According to MEAM (force field), orthorhombic MnFe2Co in #47 has a K0 of 185 GPa.
According to GGA-PBEsol, orthorhombic Ta3NbO10 in #38 (P = 3 GPa) has a lowest optical phonon frequency at Γ (imaginary shown as negative) of 35.40 cm^-1.
According to r²SCAN, L12 FeNi3 (uniaxial strain ∥ [001]: +1.5%) has a V/N of 10.9 Å3/atom. Experiment gives unstrained FeNi3 (Pm-3m) a volume of 11.14 Å³/atom (diffraction).
At the GGA-PBEsol level, tetragonal BaZnAsF in #129 (uniaxial strain ∥ [100]: -1.6%) shows a strain energy per atom of 1.612 meV atom⁻¹ and an axial stress under uniaxial loading (tensile positive) of -1.585 GPa.
According to GGA-PBE, MgSnZn2O4 in P-42m (+1.6% uniaxial strain along [001], other dimensions held) has an average nearest-neighbour interatomic distance of 2.070 angstrom, a shortest Mg nearest-neighbour distance of 2.037 angstrom and a longest Mg bond length in the first coordination shell of 2.037 angstrom.
According to PW91, C14 Be2Fe has an average DOS within approximately ±0.4 eV of the Fermi level of 0.384 states/eV per atom, a spin polarization near the Fermi level of -10.44 % and a largest atomic spin magnetic moment of 1.835 Bohr magnetons.
According to GGA-PBE, monoclinic Mg4SnSiO8 in #10 (P = 6 GPa) has a unit-cell edge length a of 5.075 angstrom, a lattice constant b of 2.943 angstrom, a c-axis length of 9.243 angstrom, a ρ of 4.481 g/cm3, an average nearest-neighbour interatomic distance of 1.939 angstrom and a shortest Mg nearest-neighbour distance of 1.964 angstrom.
According to WC, C14 ScFe2 (ISPIN = 1) (remark: doubtful: it includes the strain energy of another functional's geometry) has an energy difference E − E(FM start) of 80.79 meV per Fe atom.
At the revPBE level, tetragonal Pb2ZrTiO6 in #123 shows a V/N of 13.8 Å3/atom.
According to r²SCAN, orthorhombic MnNi2B2O6 in #58 has a net magnetic moment μ of 0.00 μB per atom.
At the PET-MAD-S 1.6 (machine-learned potential) level, zinc blende CuBr shows a V/N of 22.5 Å3/atom. Measurements on it find a volume of 23.03 Å³/atom (diffraction).
At the GGA-PBEsol level, Li2SrTa2S7 in I4/mmm (on the lattice of Li2SrTa2Se7) shows an average DOS within approximately ±0.4 eV of the Fermi level of 0.157 states/eV per atom.